DFT results

r²SCAN+rVV10 predicts that Al6Ba4O12Te (I-43m, cubic) has a cell volume per atom of 19.1 Å³/atom.
r²SCAN gives Ti5In2B8 (P-6m2) a crystallographic density D_x of 5.61 g/cm3, a cohesive energy of 6.09 eV atom⁻¹ and a DOS at the Fermi level of 0.312 per eV per atom.
r²SCAN+rVV10 gives BiSnRh3 (P-6m2, hexagonal) a crystallographic density D_x of 11.56 g/cm3, a cohesive energy of 4.87 eV atom⁻¹ and a DOS at the Fermi level of 0.656 per eV per atom.
r²SCAN+U+rVV10 predicts that manganese disulfate (P-3, trigonal) has a formation energy per atom of -1.47 eV atom⁻¹.
r²SCAN gives Mo2RbO6 (Cmmm, orthorhombic) a bulk modulus of 103 GPa.
r²SCAN gives CrB-type NiHf a spin polarization of the current (negative for minority spin) of 0.00 %, a minimum plasma energy ħω_p over all directions of 3.56 eV, a largest principal plasma frequency of 4.23 eV, a resistivity–mean free path product of 14.5 10⁻¹⁶ Ω m², a ρλ figure of merit along the optimum axis of 11.9 10⁻¹⁶ Ω m² and a ρλ along the worst axis of 17.6 10⁻¹⁶ Ω m².
r²SCAN predicts that BeLa3N3 (P4/mmm, tetragonal) has a shear modulus of 63 GPa and a Young modulus of 160 GPa.
r²SCAN gives the (012) surface of Ir2Zn2Sb (Pcca) a surface energy per unit area of 0.99 J m⁻².
r²SCAN gives In2Sc4N3 (R-3m, rhombohedral) a magnetic moment of 0.00 Bohr magnetons per atom.
r²SCAN gives Ir4Mn6CsAs2 (I4/mmm, tetragonal) a cell volume per atom of 17.9 Å³/atom.
r²SCAN predicts that Al2Ba6Te3O18 (Immm, orthorhombic) has a magnetic moment of 0.00 Bohr magnetons per atom.
r²SCAN predicts that In3As5O12 (I-43m, cubic) has a shear modulus of 38 GPa and a Young modulus of 98 GPa.
r²SCAN gives Cu5U (F-43m, cubic) a maximum magnetic moment on an individual atom of 2.19 μB, a saturation magnetization of 0.00 T, a spin polarization ratio at the Fermi energy (absolute value) of 0.00 % and a FM stabilisation energy against the most favourable competing order of -58 meV per magnetic atom. When it is measured, the ordered moment is 0.9 μB (for U, 4.2 K, neutron powder diffraction).
r²SCAN predicts that Ir6Ag4O19 (I23, cubic) (remark: the magnetic order is undecided) has a maximum magnetic moment on an individual atom of 0.25 μB, a saturation magnetization of 0.00 T, a spin polarization ratio at the Fermi energy (absolute value) of 18 % and a FM stabilisation energy against the most favourable competing order of -9 meV per magnetic atom.
r²SCAN gives SnIr2Ti2Te (P-4m2, tetragonal) a formation energy per atom of -0.82 eV atom⁻¹.
HSE06 gives Al3LuCaO7 (P-1, triclinic) a magnetic moment of 0.00 Bohr magnetons per atom.
r²SCAN+rVV10 predicts that Sn4Hg5PbLi10Te20 (I-4, tetragonal) has a formation energy per atom of -0.54 eV atom⁻¹.
r²SCAN gives Al2RuNi (Fm-3m, cubic) a cell volume per atom of 12.5 Å³/atom.
r²SCAN+U predicts that Zn2WO4 (C2/c) has a cell volume per atom of 13.4 Å³/atom.
r²SCAN+rVV10 predicts that IrSr2Si (R3m, rhombohedral) has a crystallographic density D_x of 5.30 g/cm3, a decomposition energy (negative if stable) of 14 meV/atom, a cohesive energy of 4.64 eV atom⁻¹ and a DOS at the Fermi level of 0.81 per eV per atom.
HSE06 gives Ta2MnCu3Cs6Se4S8 (Fddd, orthorhombic) a calculated E_gap of 1.16 eV.
r²SCAN+rVV10 gives W2NbSe2S3Cl (R3m, rhombohedral) a formation energy per atom of -0.99 eV atom⁻¹.
r²SCAN gives the (121) surface of Sm2Pt3Ge5 (Ibam) a surface energy per unit area of 1.01 J m⁻².
r²SCAN predicts that YGe3 (Cmcm) has a bulk modulus of 81 GPa.
r²SCAN+rVV10 predicts that Al2In4ZnSiP8 (P2, monoclinic) has a magnetic moment of 0.00 Bohr magnetons per atom.
r²SCAN+rVV10 predicts that the (100) surface of HfPtSn (F-43m) has a surface energy per unit area of 2.27 J m⁻².
r²SCAN+U gives MoScO5 (C2/c, monoclinic) a cell volume per atom of 16.2 Å³/atom.
LDA gives Pt2Ir2Li (P-3m1, trigonal) a bulk modulus of 227 GPa.
r²SCAN gives AlCo2Fe4Mn (Pmma, orthorhombic) a cell volume per atom of 12.0 Å³/atom.
G₀W₀@r²SCAN gives CdS2 (Pnnm, orthorhombic) (start: r²SCAN) a minimum direct G0W0 band gap (r2SCAN starting point) of 2.30 eV and an E_g,dir − E_g (G0W0 on r2SCAN) of 0.36 eV.
r²SCAN+rVV10 predicts that Si2O3Se (C2) has a crystallographic density D_x of 2.98 g/cm3 and a cohesive energy of 5.80 eV atom⁻¹.
r²SCAN gives the (100) surface of Rb3Mo10N15 (Amm2) a surface energy per unit area of 0.49 J m⁻².